At the OFR2 level, HfTi3Pt18In2 (space group I4mm, no. 107) shows a density of states within about 0.4 eV of the Fermi energy of 0.413 states/eV per atom.
According to GGA-PBEsol, Pb3Sn2S4Se (100) (space group I4mm, no. 107) (8.3 Å thick film) has a mean nearest-neighbour distance of 2.704 Å, a vertical distance between the film's topmost and bottommost nuclei of 7.591 Å and a minimum distance between any two atoms of 2.637 Å.
At the r²SCAN level, a neutral Sc vacancy (14-fold site) in Sc3Pd4Ag (space group R-3m) (32-atom cell, from the pure elements) (remark: doubtful) shows a defect formation energy of 2.64 eV.
According to MACE-MPA-0 (machine-learned potential), CaSn2Te3 (11-20) (space group P-3m1, no. 164) (8.9 Å thick film) has a surface energy γ of 0.28 J/m2.
According to r²SCAN, AgCu2PSe4 (100) (space group I-42m, no. 121) (8.6 Å thick film) has an electron affinity (EA) of 4.39 eV.
According to HSE, neutral Al(i) in LaAl2Si2 (space group P-3m1, no. 164) (relative to the pure elements, supercell of 45 atoms) (remark: doubtful: it includes the strain energy of another functional's geometry) has a defect formation energy of 0.88 eV.
According to rMS-RPBEl, BiSbOS2 (space group Cmme, no. 67) has a theoretical largest energy gap near the Fermi level of 0.200 eV and a theoretical E_gap (HOMO-LUMO) of 0.200 eV.
According to r²SCAN, N(C) (next to 6 Ti) in Ti3TaC2As2 (space group P3m1, no. 156) (1/8 substitution) has a substitution energy E_sub of -1.78 eV.
At the r²SCAN level, Sr3Y2Pt4 (space group C2/m, no. 12) shows a theoretical electronic band gap of 0.00 eV.
According to GGA-PBEsol, a slab model of the (110) surface of LiCl (with a thickness of about 12 Å) has an electron affinity (EA) of 1.95 eV.
At the DFT-LDA level, Sb substituting for Te (site 1 of 6) in Sn3Ge5Se2Te6 (space group Cm) (1 in 18) shows a theoretical E_gap (HOMO-LUMO) of 0.000 eV.
At the rVV10 level, HfPt2S6 (space group R-3) (remark: doubtful) shows an electron effective mass m* of 0.74 m₀.
At the HSE level, a vanadium-for-Re substitution in SrReO3 (space group C2/m, no. 12) (1/6 substitution) shows a substitution energy E_sub of -1.79 eV.
At the SOGGA level, Ba2N (space group R-3m, no. 166) shows a density of states within about 0.2 eV of the Fermi energy of 0.672 states/eV per atom and a mean magnitude of the group velocity on the Fermi surface of 2.812 10⁵ m/s.
At the HSE12s level, PbSnSSe (010) (space group P2_1/m, no. 11) (4.2 Å thick film) shows an ionization energy of 5.19 eV.
According to r²SCAN+SOC, the (001) surface of AuInTe2 (space group I-42m) (6.9 Å film) has an ionization energy of 5.82 eV.
At the mBEEF level, Ba8Sb3AsH4 (space group I4mm) (remark: doubtful: it includes the strain energy of another functional's geometry) shows a heat of formation of -1.01 eV per atom.
According to r²SCAN+rVV10, neutral Ta(Mn) (6-fold site) in Mn2InTaO6 (space group R3, no. 146) (relative to the pure elements, supercell of 40 atoms) has a defect formation energy of 1.93 eV.
According to HSE, LiF2H (10-10) (space group R-3m, no. 166) (4.3 Å thick film) has an electron affinity (EA) of 1.61 eV.
At the GGA-PBEsol level, neutral Au(Ca) in Ca2AuCuP2 (space group P-6m2, no. 187) (24-atom host supercell) (remark: doubtful: the average over energy may be far from the value at the Fermi level itself, and can even change the other way) shows a density of states within about 0.4 eV of the Fermi energy of 0.134 states/eV per atom.
At the GGA-PBEsol level, PrB4 (space group P4/mbm, no. 127) shows a density of states within about 0.4 eV of the Fermi energy of 1.277 states/eV per atom, a near-EF spin polarization of 82.22 % and a maximum atom-resolved spin moment of 1.722 μ_B.
According to GGA-PBEsol, TiTa2Te4 (110) (space group C2/m, no. 12) (3.5 Å thick film) has a surface energy γ of 0.89 J/m2.
At the optB88-vdW level, Ti4IrRh (101) (space group P4/mmm, no. 123) (11.6 Å thick film) shows a theoretical electronic band gap of 0.00 eV.
According to r²SCAN+rVV10, YNi2CuGa4 (11-20) (space group R-3m, no. 166) (6.1 Å thick film) has a density of states within about 0.2 eV of the Fermi energy of 0.409 states/eV per atom.
According to rVV10, P(S) (site 1 of 7) in Hf2Zr2S7Se (space group P3m1, no. 156) (1/28 substitution) (remark: doubtful) has a substitution energy E_sub of 2.61 eV.
According to HSE06+D3, a 2D slab of MgWO4 (space group C2/c, no. 15) (2-layer) has a theoretical minimum direct band gap of 5.636 eV. Experimentally, MgWO4 (P2/c) has an optical gap of 4.17 eV (at an unstated temperature, by ultraviolet–visible spectroscopy, on a sample made by solid-state reaction).
At the HSE level, Au3Sn2Bi2 (110) (space group C2/m, no. 12) (8.1 Å thick film) (remark: doubtful) shows a density of states within about 0.2 eV of the Fermi energy of 0.359 states/eV per atom.
At the DFT-LDA level, BaAuZn2Si (100) (space group I4mm, no. 107) (6.6 Å thick film) shows a density of states within about 0.2 eV of the Fermi energy of 0.475 states/eV per atom.
According to HSE, Hf3Se (space group Cmcm, no. 63) has a density of states within about 0.2 eV of the Fermi energy of 0.433 states/eV per atom.
According to GGA-PBEsol, the (10-11) surface of Na2ThAs2 (space group P-3m1) (13.7 Å film) has a surface energy γ of 1.42 J/m2.
At the GGA-PBEsol level, NbNi2Si2 (space group I4/mmm, no. 139) shows a lowest q = 0 optical phonon frequency ν_opt (minus sign if imaginary) of 161.2 cm-1.
At the r²SCAN level, neutral V(Pt) (site 3 of 4) in Pt4Cu2Al9 (space group P3m1, no. 156) (45-atom host supercell) shows an avg. 1NN radial relaxation around the defect (+ outward, − inward) of -0.033 Å and a greatest distance moved by any host atom of 0.120 Å.